Computed values

compound; symmetry; system; theory; remark; result; experiment
PtCu₅TaTi; Pmm2; (001) plane strained biaxially by -3.6%; EAM (force field); -; mean atomic volume 13.0 A^3/atom; -
AgNi; Pmma; -; DFT-r2SCAN; doubtful; "Hill shear modulus 30.36 GPa; polycrystalline Young's modulus (Hill) 84.84 GPa; Poisson's ratio ν_H in the Hill approximation 0.397; polycrystalline P-wave velocity 4.232 km s⁻¹; transverse sound velocity v_t of the polycrystalline aggregate 1.747 km s⁻¹; Θ_D (elastic) 244.8 K"; -
FePt9Cu2; P4/mmm; -; PET-OMat-S (machine-learned potential); -; lowest zone-center optical phonon frequency (negative if imaginary) 52.90 cm⁻¹; -
AlScZnSe₂Te₂; C2; -; PBE0-1/3; -; calculated E_gap 2.79 eV; -
YRhZn4; F-43m; -; DFT-PBEsol; -; heat of formation -0.48 eV per atom; -
alpha-PbO₂; Pbcn; -0.8% uniaxial strain parallel to [100]; DFT-r2SCAN; -; "lattice constant a 5.017 Å; unit cell dimension b 5.981 Å; unit-cell parameter c 5.507 Å; D_calc 9.615 g/cc; average nearest-neighbor distance 2.140 Å; shortest Pb–neighbor distance in the first coordination shell 2.140 Å"; "PbO2 (Pbcn): a = 4.947, b = 5.951, c = 5.497 Å (diffraction, on the paper's own axes); unstrained PbO2 (α, columbite, Pbcn): density 9.8 g/cm³ (X-ray density)"
Al₆MoNb; P4/mmm; -3% uniaxial strain parallel to [001]; WC; -; D(E) averaged from about 0.2 eV below to about 0.2 eV above E_F 0.506 states/eV per atom; -
Al₂Pt₂CoCrTi₂; P4mm; -; DFT-PBEsol; -; mean atomic volume 13.6 A^3/atom; -